Simulation summary

In the lab, CdS (P63mc) shows a shear modulus of 15 GPa (hexagonal, polycrystal, 293 K), a Young's modulus of 42 GPa (hexagonal, polycrystal, 293 K), a C11 of 84.32 GPa (quoted from Bolef et al.), a C12 of 58.1 GPa (hexagonal, single crystal, constant electric field) and a C13 of 45.67 GPa (wurtzite, single crystal, 300 K, adiabatic).
Q: What does PBE+rVV10L give for wurtzite CdS?
A: The G$_{Hill}$ is 16.04 GPa, the E$_{Hill}$ is 44.00 GPa, the elastic stiffness constant C$_{11}$ is 79.88 GPa, the elastic stiffness constant C$_{12}$ is 49.21 GPa and the elastic stiffness constant C$_{13}$ is 41.84 GPa.

Q: What does r2SCAN+D3(BJ) give for MgTiS$_3$ [No. 99]?
A: The ΔH$_f$ is -1.27 eV per atom.

Q: What does PET-OMat-S (machine-learned potential) give for α-TeO$_2$ ((001) plane strained biaxially by +1.6%)?
A: The E(ε) − E(0) is 1.618 meV per atom and the mean in-plane stress σ$_∥$ (positive = tensile) is 0.956 GPa.

Q: What does PBE+D3(BJ) give for TaAsCl [P-3m1]?
A: The atomic volume is 18.8 A^3/atom.

Q: What does SevenNet-l3i5 (machine-learned potential) give for TiTaC [P3m1] (remark: doubtful: the cell is unstable against strain in DFT)?
A: The elastic stiffness constant C$_{44}$ is 57.13 GPa, the ν$_{VRH}$ is 0.305, the polycrystalline longitudinal sound velocity is 5.290 km s⁻¹, the transverse wave speed c$_T$ in a polycrystalline solid is 2.802 km s⁻¹ and the θ$_D$ from elastic constants is 389.7 K.

Task: estimate the PET-MAD-S 1.6 (machine-learned potential) result for SrHfO$_3$ [No. 74] ((001) plane strained biaxially by +3%).
Answer: atomic volume 14.2 A^3/atom

Task: estimate the DFT-PBE result for CoNi$_2$Si$_6$ [No. 71].
Answer: density of states at the Fermi energy 0.144 states/eV per atom

Q: What does DFT-PBEsol give for CdCr$_2$Se$_4$ [No. 227] (with the lattice vectors of CdCr$_2$S$_4$) (remark: doubtful)?
A: The density of states within about 0.4 eV of the Fermi energy is 0.144 states/eV per atom and the spin polarization ratio near the Fermi energy is 17.61 %.

Q: What does DFT-PBE give for Li$_6$CS [No. 187] ((0001) plane strained biaxially by +1.5%)?
A: The a-axis lattice constant is 4.053 angstrom, the c lattice constant is 7.206 angstrom, the D$_{calc}$ is 1.389 g cm⁻³, the avg. NN distance r$_{NN}$ is 2.186 angstrom, the shortest S nearest-neighbour distance is 2.340 angstrom and the first-shell S bond distance (max.) is 2.800 angstrom.

Q: What does MACE-MPA-0 (machine-learned potential) give for ordered HgSe$_{0.5}$Te$_{0.5}$ [No. 115]?
A: The ΔH$_f$ is -0.20 eV per atom.

Q: What does DFT-PBE give for CsCl-type RuSi [No. 221]?
A: The atomic volume is 12.6 A^3/atom.

Q: What does DFT-HSE06 give for a sheet of VS$_2$ (strained +2% along both in-plane axes)?
A: The highest spin moment of any atom is 1.085 μ_B.